First-principles data

With r2SCAN meta-GGA, we obtain for Cl2KTl(110) in Fm-3m, no. 225 (10.6-Å-thick slab) a γ_surf of 0.20 J/m^2.
With SevenNet-0 (machine-learned potential), we obtain for S substituting for O (5-fold site) in Ba2YZrO6 in C2/m (1 in 18) a substitutional energy of 2.38 eV.
With DFT (PBEsol), we obtain for a neutral V_Te center (site 2 of 2) in PSi3Te4Y8 in R-3m, no. 166 (32-atom supercell) an electronic DOS in a window of about ±0.4 eV centered on the Fermi energy of 0.334 states/eV per atom.
Calculations on As2Ba2MnNNi in P1, no. 1 with r2SCAN meta-GGA (remark: doubtful: the cell and its end members may not have kept one structure) yield an energy of mixing ΔE_mix (reference states: Ba2Ni2As2N and Ba2Mn2As2N, both in space group C2/m) of -171.0 meV per atom.
Calculations on HgMgS2(010) in Cm, no. 8 (6.2-Å-thick slab) with sX-LDA yield a theoretical bandgap of 2.41 eV.
With HSE06 hybrid DFT, we obtain for gamma-nickel(II) orthosilicate a theoretical largest eigenvalue gap in the neighborhood of the Fermi level of 4.653 eV, a theoretical gap between the highest occupied and lowest unoccupied levels of 4.653 eV and a maximum spin magnetic moment on a single atom of 1.742 μB. Measurements on Ni2SiO4 (Pnma) find an ordered moment of 2.08 μB (for Ni, the larger of two sites' moments, at 2 K, by neutron diffraction, on a powder).
With DFT (PBEsol), we obtain for a Ge_Ga center (site 3 of 3) in Al3Ba2Ga4Mg in C222, no. 21 (1 out of 12) a substitutional energy of -0.26 eV.
With LC-ωPBE, we obtain for In substituting for Hg in AgCuHgSiSe4 in I-4 (1 in 4) (remark: doubtful: the run may have ended in a false, metastable or unconverged electronic or spin state) a theoretical largest eigenvalue gap in the neighborhood of the Fermi level of 1.159 eV, a theoretical gap between the highest occupied and lowest unoccupied levels of 0.000 eV, a total spin magnetic moment of the cell of 0.500 μB and a maximum spin magnetic moment on a single atom of 0.154 μB.
With vdW-DF, we obtain for CuGaHfSc(110) in F-43m, no. 216 (9.2-Å-thick slab) an electronic DOS in a window of about ±0.2 eV centered on the Fermi energy of 0.972 states/eV per atom, a spin polarization near the Fermi level of 1.40 % and a maximum spin magnetic moment on a single atom of 0.032 μB.
Calculations on BCCo4 in Fdd2, no. 43 with HSE06 hybrid DFT (remark: doubtful: the cell and its end members may not have kept one structure) yield an energy of mixing ΔE_mix (reference states: Co2C and Co2B, both in space group Pnnm) of 174.1 meV per atom.
Calculations on tungsten digermanide in Cmcm, no. 63 with LAK yield an electronic DOS in a window of about ±0.4 eV centered on the Fermi energy of 0.334 states/eV per atom.
Calculations on Co12CuPd2Rh in Imm2, no. 44 with PET-OMat-S (machine-learned potential) yield a ΔHf of 0.05 eV atom⁻¹.
Calculations on a neutral B vacancy in YB in R-3m (28-atom cell, B-rich) with r²SCAN+D3(BJ)-ATM yield a defect formation energy of 2.29 eV.
Calculations on a neutral S-on-Se antisite (site 3 of 3) in Nb2SSe3 in P-6m2 (36-atom cell, from the pure elements) with r2SCAN meta-GGA (remark: doubtful: it includes the strain energy of another functional's geometry) yield a defect formation energy of -0.42 eV.
With HISS, we obtain for an In_Sc center (site 2 of 2) in AlN3Sc2 in Pmmn, no. 59 (1 out of 16) a theoretical largest eigenvalue gap in the neighborhood of the Fermi level of 2.221 eV and a theoretical gap between the highest occupied and lowest unoccupied levels of 2.221 eV.
With r2SCAN meta-GGA, we obtain for Ge substituting for Al (site 1 of 4) in Ga4Al4N7P in Pm (1 in 8) a theoretical gap between the highest occupied and lowest unoccupied levels of 0.000 eV.
Calculations on a film with its surfaces parallel to the (101) planes of Ag4Ca5Zn (thickness ≈ 7 Å, indexed as {510} in the underlying cubic cell, Au substituted for the outermost Ag) with N12 yield an electronic DOS in a window of about ±0.2 eV centered on the Fermi energy of 0.644 states/eV per atom.
With PET-OMat-S (machine-learned potential), we obtain for FeGeTa in P6_3mc, no. 186 a bulk modulus of 163 GPa.
Calculations on Fe3Ir8(100) in C2/m, no. 12 (12.2-Å-thick slab) with HSE06 hybrid DFT (remark: doubtful: it includes the strain energy of another functional's geometry) yield a γ_surf of 3.19 J/m^2.
Calculations on a Bi_Pd center in L12 Cu3Pd in Pm-3m, no. 221 (1 out of 8) with PET-OMat-S (machine-learned potential) yield a substitutional energy of 1.50 eV.
Calculations on Ba2InO4(100) in I4/mmm, no. 139 (10.5-Å-thick slab) with mBEEF yield a workfunction of 4.83 eV.
Calculations on a H_O center (1-fold site) in F3O4PSn3 in P1, no. 1 (1 out of 12) with HSE06 hybrid DFT yield a substitutional energy of 4.98 eV.
With DFT (PBEsol), we obtain for the (001) surface of CaAs2 in Pnma (5.2 Å film) a γ_surf of 0.74 J/m^2.
Calculations on a Zr_Hf center in AlCuHfIr in F-43m, no. 216 (1 out of 8) with DFT (PBEsol) yield a substitutional energy of 0.06 eV.
With HISS, we obtain for AgCuNi6Pb11Sn in Pm, no. 6 an electronic DOS in a window of about ±0.4 eV centered on the Fermi energy of 0.366 states/eV per atom and an energy of mixing ΔE_mix (reference states: Ni6Cu2SnPb11 and Ni6Ag2SnPb11, both in space group Pm) of 2.580 meV per atom.
Calculations on CdO4Rb2Zn2(110) in C2/m, no. 12 (13.1-Å-thick slab) with N12-SX (remark: doubtful: the cells may differ in a second way, such as a distortion that only some of them made, so their differences needn't come from the stated change) yield a theoretical smallest direct gap of 2.965 eV.
With DFT (PBEsol), we obtain for C2HfN2Ti3 in P4mm, no. 99 an electronic DOS in a window of about ±0.2 eV centered on the Fermi energy of 0.278 states/eV per atom, a G_VRH of 202.4 GPa, a Young's modulus E in the Hill approximation of 486.1 GPa, a single-crystal elastic constant C11 of 518.6 GPa, a single-crystal elastic constant C12 of 162.4 GPa and a single-crystal elastic constant C13 of 117.3 GPa.
Calculations on a neutral V_Pt center in CuPt2Y in P4/mmm, no. 123 (pure-element reservoirs, 32-atom supercell) with HSE06 hybrid DFT (remark: doubtful: it includes the strain energy of another functional's geometry) yield a defect formation energy of 2.32 eV.
Calculations on the (101) surface of Co5InAl4 in P4/mmm (11.1 Å film) with DFT (PBEsol) yield a workfunction of 4.05 eV.
With r²SCAN+SOC, we obtain for a Cl_Te center in a sheet of PSc2Te2 (dopant: Cl, 12.5%) an electronic DOS in a window of about ±0.4 eV centered on the Fermi energy of 0.393 states/eV per atom.
Calculations on AsO8VY2 in I-4m2, no. 119 with PET-OMAD-S (machine-learned potential) yield a G_VRH of 53.40 GPa, a Young's modulus E in the Hill approximation of 141.3 GPa, a highest phonon frequency at q = 0 for the cell used in the calculation of 881.3 cm-1, an energy of mixing ΔE_mix (reference states: YVO4 and YAsO4, both in space group I41/amd) of -1.308 meV per atom, an isotropic Poisson ratio (VRH) of 0.323 and a polycrystalline longitudinal sound velocity of 6.711 km/s.
With r2SCAN meta-GGA, we obtain for Sc substituting for Ti in Ag2CuTiS4 in I-42m (1 in 4) a substitutional energy of 0.10 eV.